Calculated properties

FeB-type ZrGe
functional: SevenNet-l3i5 (machine-learned potential)
volume: 19.1 Å³/atom

SrSi2 (P-3m1)
functional: DFT (PBEsol)
volume: 22.7 Å³/atom
measured: SrSi2 (P4132): volume 23.26 Å³/atom (diffraction)

antiperovskite Co3MgC (Pm-3m)
functional: hybrid DFT (HSE06)
remark: doubtful: the cells may be in different spin or electronic states, so their differences needn't come from the stated change
volume: 11.6 Å³/atom

Hg₄ZnSe₅ (No. 160)
functional: DFT (PBEsol)
volume: 27.7 Å³/atom